First-principles data

brownmillerite barium indate by G0W0 with the Wannier-Mott model (from r²SCAN) (remark: with the binding by the Wannier-Mott model) => computed optical gap by G0W0 and the Bethe-Salpeter equation 2.41 eV, energy of the lowest direct exciton by G0W0 and the Bethe-Salpeter equation 2.42 eV [experiment: optical gap 2.94 eV (at an unstated temperature, by diffuse reflectance spectroscopy, on a polycrystal)]
CdInAlO4 [Cmcm] by G0W0 with the Bethe-Salpeter equation (from r²SCAN) (remark: estimated for the indirect exciton, with the direct one at 3.27 eV) => computed optical gap by G0W0 and the Bethe-Salpeter equation 3.09 eV